Computed values

Tersoff (force field) run on SiO2 [Ibam], -1.2% uniaxial strain along [100] finished: volume = 14.3 Å³/atom; vs measured: unstrained SiO2 (P3221): volume 12.56 Å³/atom (diffraction)
r²SCAN run on V₄Ni [C2/m], (001)-plane biaxial strain: -1.5% finished: volume = 12.4 Å³/atom
SevenNet-l3i5 (machine-learned potential) run on Zn₂SnGeSb₄ [I4̄] finished: volume = 31.2 Å³/atom
HSE06 run on MgY₂ScP [P4/mmm] finished: volume = 28.1 Å³/atom
r²SCAN run on CaSrMgMoO₆ [F4̄3m] finished: volume = 12.0 Å³/atom
OFR2 run on WMo5 [P-3m1] finished: volume = 15.5 Å³/atom
r2SCAN+SOC run on IrAuSn₄ [P4/mmm] finished: volume = 23.1 Å³/atom
PBEsol run on NaS [R3m] finished: volume = 22.4 Å³/atom; vs measured: NaS (R-3m): volume 26.23 Å³/atom (diffraction)
BEEF-vdW run on Ta₂Nb₅ [R3̄m] finished: volume = 18.3 Å³/atom
PET-MAD-S 1.6 (machine-learned potential) run on ordered Zr₁.₅Ti₀.₅N [Amm2] finished: volume = 15.2 Å³/atom
r²SCAN run on CsPdBr₃ [C2/m], (100)-plane biaxial strain: +1.5% finished: volume = 38.0 Å³/atom
PBEsol run on FrAgF5 [C2/m], +2% biaxial strain in the (010) plane finished: volume = 19.3 Å³/atom